Calculated properties

When TiSn3SSe7 in P3m1 (at 2 GPa) is calculated with HSE12, the calculated bandgap is 0.9 eV.
When FeNiS in P-3m1 is calculated with SOGGA, the calculated bandgap is 0.0 eV.
We ran HSE06 on Pb5SiO8 in P-1 and found that its calculated bandgap is 3.3 eV.
When Pb3SnSe2Te2 in R3m is calculated with HSE06, the calculated bandgap is 0.8 eV.
We ran r²SCAN on RuAgCu2 in P2/m (+3.6% (001) biaxial strain) and found that its calculated bandgap is 0.0 eV.
When ScIn2Al2As5 in R3m is calculated with HSE06, the calculated bandgap is 1.1 eV.
We ran PBEsol on Cu2Ni2TeO6 in C2/m and found that its calculated bandgap is 0.0 eV.
We ran rVV10 on Kr in P63/mmc (at 8 GPa) and found that its calculated bandgap is 7.4 eV. As measured, Kr (Fm-3m) at ambient pressure has a band gap of 11.59 eV.
We ran LC-ωPBE on IrAsF6 in R-3 and found that its calculated bandgap is 9.1 eV.
When InGaSSe2 in P3m1 (fixed InSbSSe2 cell) is calculated with rev-vdW-DF2, the calculated bandgap is 0.0 eV.
We ran HSE06 on Hg6S5Se in P31m and found that its calculated bandgap is 0.3 eV.
When NiCuAl in Imma (at a pressure of 3 GPa) is calculated with HSE06, the calculated bandgap is 0.0 eV.